Calculated properties

At the PET-OMAD, Reuss's bound at 300 K, on a structure that the potential relaxed and DFT didn't level, skutterudite rhodium triantimonide shows a bulk modulus of 86 GPa. As measured, RhSb3 (Im-3) has a bulk modulus of 95 GPa (skutterudite).

According to r²SCAN, AuAgTe4 (P2/c, monoclinic) has a bulk modulus of 31 GPa. Experimentally, it has a bulk modulus of 41.1 GPa (low-pressure monoclinic P2/c, single crystal, 300 K, high-pressure XRD).

According to vdW-DF3-opt2, LiLuF4 (I41/a) has a bulk modulus of 90 GPa. When LiLuF4 (I41/a) is measured, the bulk modulus is 85 GPa (tetragonal I4_1/a, Birch-Murnaghan fit to experimental P-V data).

At the revPBE level, rock-salt magnesium sulfide (Fm-3m, cubic) shows a bulk modulus of 70 GPa. As measured, it has a bulk modulus of 78.9 GPa (powder, high-pressure equation of state).

According to PET-MAD, Reuss's bound at 300 K, on a structure that the potential relaxed and DFT didn't, alpha-titanium has a bulk modulus of 98 GPa. As measured, it has a bulk modulus of 106.4 GPa (300 K).

According to BLYP, chalcopyrite CdSnAs2 (I-42d) has a bulk modulus of 39 GPa.

At the HSE06, Reuss's bound, as under hydrostatic pressure level, α-beryllium hydride (Ibam, orthorhombic) shows a bulk modulus of 24 GPa.

According to rVV10, Al2Ca3Si3O12 (Ia-3d, cubic) has a bulk modulus of 158 GPa. Experiment gives it a bulk modulus of 169.1 GPa (grossular).

According to revPBE+D3, strontianite (strontium carbonate) (Pnma, orthorhombic) has a bulk modulus of 58 GPa. As measured, it has a bulk modulus of 58 GPa (strontianite, isothermal, pressure derivative assumed 4, DAC compression).

At the r2SCAN+rVV10 level, iron oxychloride (Pmmn, orthorhombic) shows a bulk modulus of 44 GPa. Experimentally, it has a bulk modulus of 45 GPa (FeOCl type, 6 K, XRD equation of state).

At the PET-OMat, Reuss's bound at 300 K, on a structure that the potential relaxed and DFT didn't level, silver shows a bulk modulus of 79 GPa. In the lab, Ag (Fm-3m) shows a bulk modulus of 100.7 GPa (298 K, isothermal).

According to r2SCAN+rVV10, barium-I has a bulk modulus of 9 GPa. Experiment gives it a bulk modulus of 9.8 GPa (298 K, compressibility).